Computed values

AlSc₃InN₅ in Cm | vdW-DF | computed smallest direct gap 1.704 eV
lead(II) titanate (PbTiO₃) in Amm2 | r²SCAN | volume 12.6 Å³ per atom [lab value: PbTiO3 (P4mm): volume = 12.62 Å³/atom (298 K, diffraction)]
CdCoPb₂O₄ in P4/mmm | MACE-MPA-0 (machine-learned potential) (remark: without LO-TO splitting) | top optical phonon 565 cm⁻¹
elemental tin (Sn) in Cmmm | PBEsol+D3(BJ) (remark: doubtful: it relaxed to a cell whose proportions differ from the given one's by over 8%) | density of states within about 0.2 eV of the Fermi level 0.513 states/eV per atom | mean Fermi velocity 13.87 10⁵ m/s
Cu4V3MnO8 in R-3m | PBE+U | net moment 0.10 μB per atom
CoCuYBaO₅ in P4mm | CHGNet 0.3.0 (machine-learned potential) | volume 13.2 Å³ per atom
ordered Ta₀.₅Nb₀.₅Co₃ in P6̄m2, uniaxial strain ε = -2.4% along [0001] | PET-OMat-S (machine-learned potential) | energy relative to the unstrained cell 7.268 meV/atom | uniaxial stress, positive in tension -8.301 GPa
Al₂CuNi₂Pt in P4mm | PET-OMat-S (machine-learned potential) (remark: without LO-TO splitting) | top optical phonon 334 cm⁻¹
Cd₂AgAu in Pmm2 | MACE-MPA-0 (machine-learned potential) | shear modulus (Hill average) 18.97 GPa | Young's modulus (Hill average) 52.32 GPa | Poisson's ratio (Hill average) 0.379 | longitudinal speed of sound in a polycrystal 2.934 km/s | transverse speed of sound in a polycrystal 1.296 km/s | elastic Debye temperature 161.9 K
GaScB₂N₄ in Amm2, uniaxial strain ε = +0.5% along [010] | GGA-PBEsol | longest distance from B to its first shell of neighbours 1.711 Å | mean transverse strain -0.099 %
Zr3SiO8 in P-43m, +1.2% uniaxial strain along [110] | r²SCAN (remark: doubtful) | hole mass (harmonic mean over directions) 2.954 m_e
L11 CuNi in R3̄m, pressure: 3 GPa | MACE-MPA-0 (machine-learned potential) (remark: without LO-TO splitting) | top optical phonon 270 cm⁻¹
Ru₃TiO₈ in Immm, under biaxial strain of +1.6% in the (001) plane | r²SCAN | longest distance from O to its first shell of neighbours 2.040 Å | strain normal to the (001) plane -0.803 %
MoNb in Pm3̄m | WC | density of states within about 0.4 eV of the Fermi level 0.656 states/eV per atom
TaCo₂Ti in P4/mmm, +1.2% shear, axes [001] and [110] | GGA-PBE | computed band gap 0.00 eV
ordered W₀.₂₅Mo₀.₇₅S₂ in P6̄m2, under biaxial strain of +1% in the (0001) plane | HSE06@PBE | computed band gap 1.23 eV
Co₃PtPd₂O₆ in C2/m | WC | density of states within about 0.4 eV of the Fermi level 0.330 states/eV per atom
TiCo2Al in P4/mmm, +3% biaxial strain in the (110) plane | EAM (force field) | energy relative to the unstrained cell -2.506 meV/atom | mean in-plane stress, positive in tension -0.128 GPa
wurtzite aluminium arsenide in P6₃mc | GGA-PBEsol | density 3.705 g/cm³ | mean distance to the nearest neighbour 2.455 Å | lattice constant a 4.004 Å | lattice constant c 6.580 Å | mean distance from the As site to its 4 nearest neighbours 2.457 Å [lab value: AlAs (phase not stated): density = 3760 kg/m³, or 3.76 g/cm³ (4 K)]
PdCoSi₂ in P4/mmm | PET-OMat-S (machine-learned potential) | lowest optical phonon at the zone centre (negative if imaginary) 36.34 cm⁻¹
ordered AlSe₀.₆₂₅S₀.₃₇₅ in P3m1 | HSE06@PBE | computed band gap 1.99 eV
HfNF in F4̄3m | LDA (remark: doubtful) | hole mass (harmonic mean over directions) 1.280 m_e
Al3Ti3C4 in P3m1, on the lattice of Hf3Ti3C4 | GGA-PBE | computed band gap 0.00 eV
GaAl₅Sb₆ in P31m | PET-MAD-S 1.6 (machine-learned potential) | bulk modulus 51 GPa
RbCaF3 in Pm-3m | LDA | Poisson's ratio (Hill average) 0.289 | longitudinal speed of sound in a polycrystal 5.369 km/s | transverse speed of sound in a polycrystal 2.922 km/s | elastic Debye temperature 381.2 K [lab value: Poisson's ratio = 0.27 (cubic perovskite, 298 K, Hill average of measured single-crystal elastic constants, ultrasonic pulse), longitudinal speed of sound = 5.028 km/s (perovskite, 298 K, Hill average of measured single-crystal constants, ultrasonic pulse), transverse speed of sound = 2.821 km/s (perovskite, 298 K, Hill average of measured single-crystal constants, ultrasonic pulse), Debye temperature = 358.7 K (perovskite, 298 K, from elastic constants, Hill average of measured single-crystal constants, ultrasonic pulse)]
Ag₂TaTi in P2/m | r²SCAN+rVV10 | volume 17.0 Å³ per atom
MgZnSi2O6 in C2/c | GGA-PBE (remark: doubtful) | hole mass (harmonic mean over directions) 5.834 m_e
GaInAsI in P6̄m2 | rev-vdW-DF2 | energy of formation -0.21 eV per atom
CrHgRbF₆ in Imma | PBE+U | energy of formation -2.65 eV per atom
Hf₃Te₄ in R3̄m, under biaxial strain of -0.75% in the (0001) plane | PBE+D3(BJ) | strain normal to the (0001) plane 0.353 %
Ni₇CoGe₄Si₄ in Pm, under biaxial strain of -2% in the (010) plane | LDA | density of states within about 0.4 eV of the Fermi level 0.309 states/eV per atom
dibarium stannate (Ba₂SnO₄) in I4/mmm | HSE06 | computed band gap 3.94 eV